Simulation summary

Crystal & Symmetry & System & Functional & Remark & Result & experiment \\
\hline
orthorhombic Zr$_{36}$Ni$_{11}$N$_{12}$Po & Pmm2 & compare: mixture & LDA & - & volume in LDA 15.60 Å³ per atom; formation energy in LDA -1.112 eV per atom & - \\
LiGeB6 & Cmce & - & r2SCAN & - & net magnetic moment 0.00 μB per atom & - \\
cubic ordered Na$_{0.5}$Li$_{1.5}$O (111) surface & Ia$\bar{3}$ & - & r2SCAN & - & ionization potential 3.75 eV & - \\
rhombohedral LiNdCo$_{26}$Ni$_{14}$InAl$_3$B$_{12}$ & R3m & - & r2SCAN & 4f moments left out & net magnetic moment 0.67 μB per atom & - \\
tetragonal intermetallic Mn$_{16}$CoNi$_3$Bi$_8$ & P422 & - & r2SCAN & - & net magnetic moment 2.25 μB per atom & - \\
KTi9Ta3C8O6 & P31m & - & r2SCAN & - & formation energy -1.72 eV per atom & - \\
Mg2SnGeN4 & Pc & - & HSE06 & - & computed least direct gap 3.10 eV; computed band gap with spin-orbit coupling 3.10 eV; density 4.82 g/cm³; energy above competing phases 6 meV/atom & - \\
tetragonal zirconium silicide (Zr$_3$Si$_2$) & P4/mbm & - & LDA & - & bulk modulus 149 GPa & - \\
orthorhombic mercury iridium telluride (Hg$_5$Ir$_3$Te$_6$) & Cmcm & - & r2SCAN & - & volume 27.4 Å³ per atom & - \\
Zn3AsTe2 & Pbca & - & r²SCAN+rVV10 & - & bulk modulus 51 GPa & - \\
trigonal intermetallic Ni$_2$Rh$_3$Pt$_{10}$Ag$_3$ & P$\bar{3}$m1 & - & r2SCAN & - & shear modulus 73 GPa; Young's modulus 196 GPa & - \\
cubic lithium palladium selenide (Li$_2$Pd$_2$Se) & Pn$\bar{3}$m & - & r2SCAN & - & net magnetic moment 0.00 μB per atom & - \\
tetragonal sodium gadolinium osmium silicide (NaGdOs$_3$Si$_3$) & P4/nmm & - & r2SCAN & the magnetic order is undecided & net magnetic moment 0.88 μB per atom & - \\
monoclinic ruthenium gallium arsenide (Ru$_2$GaAs) & P2$_1$ & - & r²SCAN+rVV10 & - & volume 14.3 Å³ per atom & - \\
cubic strontium indium sulfide (Sr$_2$In$_2$S$_3$) & I2$_1$3 & (301) slab & r²SCAN+rVV10 & - & surface energy 0.61 J/m² & - \\
Zn2TeSe & I-42d & - & HSE06 & - & net magnetic moment 0.00 μB per atom & - \\
orthorhombic zirconium titanium nitride (Zr$_2$TiN) & Immm & H interstitial & r2SCAN & - & binding energy of one added H atom 0.76 eV; volume that one added H atom takes up 0.6 Å³; change of the cell's net moment with one H atom added 0.00 μB & - \\
monoclinic MnC2O4·2H2O & - & - & r²SCAN+U+rVV10 & - & largest atomic moment 4.28 μB; magnetisation 0.00 T; lead of parallel spins over the best other order -4 meV per magnetic atom & - \\
Hf3WC4 & Pm-3m & - & r2SCAN & - & net magnetic moment 0.00 μB per atom & - \\
hexagonal rubidium zinc phosphide (RbZnP) & P6$_3$/mmc & - & r²SCAN+rVV10 & - & bulk modulus 42 GPa & - \\
tetragonal ErVO$_4$ (erbium orthovanadate) & I4$_1$/a & - & r²SCAN+rVV10 & - & volume 11.4 Å³ per atom & ErVO4 (I41/amd): volume 13.17 Å³/atom (diffraction) \\
triclinic potassium vanadium telluride (KV$_3$Te$_3$) & P$\bar{1}$ & ion: H, by: interstitial, charge: 0, directions: 1 & r²SCAN+rVV10 (on a learned potential's structures, which DFT didn't relax again where its forces were small, with any size correction from that potential's own relaxations) & - & migration barrier for interstitial H in a neutral cell along the easiest path 0.76 eV & - \\
half-Heusler LiBeN (331) surface & - & - & r2SCAN & - & surface energy 1.01 J/m² & - \\
tetragonal strontium tin oxide (Sr$_5$Sn$_2$O$_9$) & P4$_2$/mnm & (001) slab, alternative slab cut & r2SCAN & - & surface energy 0.83 J/m² & - \\